{"compound": "BaIr2Si2", "space_group": "I4/mmm", "method": "SevenNet-l3i5 (machine-learned potential)", "formation energy from the elements [eV per atom]": -0.81}
{"compound": "HfZrTi2Ni4Ge4", "space_group": "Pm", "method": "hybrid DFT (HSE06)", "formation energy from the elements [eV per atom]": -0.81}
{"compound": "CaRh2GaGe", "space_group": "I4mm", "method": "optB86b-vdW", "formation energy from the elements [eV per atom]": -0.76}
{"compound": "Hf2Ti2CN", "space_group": "Cmmm", "method": "DFT (r2SCAN)", "formation energy from the elements [eV per atom]": -1.08}
{"compound": "Zr2S", "space_group": "P-3m1", "method": "DFT (r2SCAN)", "formation energy from the elements [eV per atom]": -1.27}
{"compound": "Ta2V3", "space_group": "Fmmm", "method": "DFT (r2SCAN)", "formation energy from the elements [eV per atom]": 0.05}
{"compound": "InGaB2N4", "space_group": "Amm2", "method": "vdW-DF-C09", "remark": "doubtful: it includes the strain energy of another functional's geometry", "formation energy from the elements [eV per atom]": -0.57}
{"compound": "RuPt5", "space_group": "Cmmm", "method": "DFT (PBEsol)", "formation energy from the elements [eV per atom]": 0.02}
{"compound": "Ba2ZnNAs", "space_group": "P2_1/m", "method": "DFT (PBEsol)", "formation energy from the elements [eV per atom]": -0.80}
{"compound": "In7P4As2Sb", "space_group": "R3m", "method": "hybrid DFT (HSE06)", "remark": "doubtful: it includes the strain energy of another functional's geometry", "formation energy from the elements [eV per atom]": -0.30}
{"compound": "Ti2SSe3", "space_group": "P-3m1", "method": "DFT (LDA)", "formation energy from the elements [eV per atom]": -1.23}
{"compound": "ScMoN3", "space_group": "Ama2", "method": "BLYP", "remark": "doubtful: it includes the strain energy of another functional's geometry", "formation energy from the elements [eV per atom]": -1.07}
{"compound": "In5As4Sb", "space_group": "I-4m2", "method": "PET-OMAD-S+D3(BJ) (machine-learned potential)", "formation energy from the elements [eV per atom]": -0.09}
{"compound": "W2CuPt", "space_group": "Pmmm", "method": "DFT (PBEsol)", "formation energy from the elements [eV per atom]": 0.05}
{"compound": "CaMgPd6", "space_group": "P4/mmm", "method": "SOGGA", "formation energy from the elements [eV per atom]": -0.42}
{"compound": "Hf2PdTe3Se3", "space_group": "R3", "method": "rVV10", "formation energy from the elements [eV per atom]": -0.73}
{"compound": "In2Ga3As5", "space_group": "I-4m2", "method": "r2SCAN+SOC", "remark": "doubtful: it includes the strain energy of another functional's geometry", "formation energy from the elements [eV per atom]": -0.41}
{"compound": "ScLiSTe", "space_group": "R-3m", "method": "DFT (r2SCAN)", "formation energy from the elements [eV per atom]": -1.58}
{"compound": "Sc3AgGa5", "space_group": "P-62m", "method": "DFT (PBEsol)", "formation energy from the elements [eV per atom]": -0.59}
{"compound": "AgHg2GaSe2S2", "space_group": "Fmm2", "method": "DFT (LDA)", "formation energy from the elements [eV per atom]": -0.37}
{"compound": "Ni2In3", "space_group": "P-3m1", "method": "DFT (r2SCAN)", "formation energy from the elements [eV per atom]": -0.22, "experimental value": "formation enthalpy -104 kJ/mol (at 298 K)"}
{"compound": "MgZnIn", "space_group": "F-43m", "method": "DFT (PBEsol)", "formation energy from the elements [eV per atom]": -0.06}
{"compound": "Ti3RuCN", "space_group": "Imm2", "method": "DFT (r2SCAN)", "formation energy from the elements [eV per atom]": -0.84}
{"compound": "HgSb2", "space_group": "I4_122", "method": "hybrid DFT (HSE06)", "formation energy from the elements [eV per atom]": 0.03}
{"compound": "Cu2CdGeS4", "space_group": "I-42m", "method": "DFT (PBEsol)", "formation energy from the elements [eV per atom]": -0.45}
{"compound": "W3Ga", "space_group": "Pm-3n", "method": "rSCAN", "formation energy from the elements [eV per atom]": 0.02}
{"compound": "RuCoAl2", "space_group": "Cmmm", "method": "hybrid DFT (HSE06)", "remark": "doubtful: it includes the strain energy of another functional's geometry", "formation energy from the elements [eV per atom]": -0.67}
{"compound": "SrMgCu2", "space_group": "R3m", "method": "optB86b-vdW", "remark": "doubtful: it includes the strain energy of another functional's geometry", "formation energy from the elements [eV per atom]": -0.04}
{"compound": "TiRhPtIn", "space_group": "I-4m2", "method": "DFT (r2SCAN)", "formation energy from the elements [eV per atom]": -0.80}
{"compound": "GeO2", "space_group": "I-4m2", "method": "DFT (LDA)", "remark": "doubtful: it includes the strain energy of another functional's geometry", "formation energy from the elements [eV per atom]": -1.80, "experimental value": "GeO2 (β, trigonal, P3121): formation enthalpy -555 kJ/mol"}
{"compound": "KLi2P", "space_group": "Fm-3m", "method": "DFT (PBEsol)", "formation energy from the elements [eV per atom]": -0.41}
{"compound": "LaPt3Al2", "space_group": "P6/mmm", "method": "rMS-RPBEl", "formation energy from the elements [eV per atom]": -1.17}